Experiment gives NbN (P63/mmc) at ambient pressure a volume of 10.55 Å³/atom (diffraction). PBE predicts that δ′-NbN (P63/mmc) (at 20 GPa) has a volume of 10.1 Å³ per atom. PBEsol predicts that ordered Zr0.5Hf0.5Si (P2_1/m, no. 11) has a volume of 17.0 Å³ per atom.